Task: estimate the GGA-PBEsol result for a neutral vacant nitrogen site (site 4 of 4) in rhombohedral Al2InN3 (R3) (24 atoms per supercell, pure elements as reference) (remark: doubtful).
Answer: formation energy 5.52 eV

Task: estimate the r2SCAN-L result for Zr2TiSi2 (P4/mbm).
Answer: electronic density of states near the Fermi level (within about 0.4 eV) 0.851 states/eV per atom

Q: What does HSE03 give for monoclinic Al7Ca3Mg2 (C2/m)?
A: The calculated band gap is 0.00 eV.

Q: What does HSE give for a (100) slab of CoO6PtSr2 (ca. 8 Å thick)?
A: The total magnetic moment per atom is 0.37 μB per atom.

Task: estimate the GGA-PBEsol result for a neutral vacant platinum site (site 2 of 4) in tetragonal AgPt9Ta2 (P4/mmm) (24-atom supercell).
Answer: electronic density of states near the Fermi level (within about 0.4 eV) 0.425 states/eV per atom

Task: estimate the GGA-PBEsol result for a (100) slab of Nb8Ta (about 10 Å thick, with vanadium in place of the outermost niobium).
Answer: electronic density of states near the Fermi level (within about 0.2 eV) 1.195 states/eV per atom

Q: What does PET-MAD-S 1.6 (machine-learned potential) give for WMo (Fd-3m)?
A: The formation energy is 0.00 eV/atom.

Q: What does HSE give for substitutional vanadium on the titanium site (site 1 of 3) in tetragonal C2HfN2Ti3 (P4mm) (substitution level 1/12) (remark: doubtful: it includes the strain energy of another functional's geometry)?
A: The substitution energy is 1.03 eV.

Task: estimate the r²SCAN result for substitutional fluorine on the oxygen site (2-fold site) in trigonal Ba5Cr5O14 (P-3m1) (substitution level 1/14) (remark: not the ground state; doubtful).
Answer: calculated widest gap in the density of states around EF 0.369 eV

Q: What does r²SCAN give for the (101) surface of Lu2Au2Sn (P42/mnm) (10.5 Å film)?
A: The E_surf is 1.11 J m-2.

Task: estimate the GGA-PBEsol result for hexagonal CNi3 (11-20) (P6_322) (slab thickness = 11.3 Å).
Answer: calculated band gap 0.00 eV

Task: estimate the r²SCAN result for monoclinic LaMg2Pt2 (P2/m).
Answer: electronic density of states near the Fermi level (within about 0.4 eV) 0.499 states/eV per atom

Task: estimate the HSE result for the (11-20) surface of TiNbAlN (P-6m2) (7.5 Å film).
Answer: electronic density of states near the Fermi level (within about 0.2 eV) 0.492 states/eV per atom

As measured, CeMg2Si2 (P4/mmm) has a volume of 20.83 Å³/atom (diffraction).
Q: What does GGA-PBEsol give for tetragonal CeMg2Si2 (P4/mmm)?
A: The mean atomic volume is 20.1 A^3/atom.

Task: estimate the r²SCAN result for trigonal CoCu9Sb2 (P-3m1).
Answer: spin polarisation near the Fermi level -7.99 % and max. atomic spin moment ms 1.984 μ_B

Task: estimate the HSE result for CaNi4Ga6 (P-6m2).
Answer: formation energy -0.43 eV/atom